Simulation summary

1. B1 SiC: PW91 mean atomic volume 8 Å³/atom [lab value: SiC (51-layer polytype, R3m): volume 10.34 Å³/atom (diffraction)]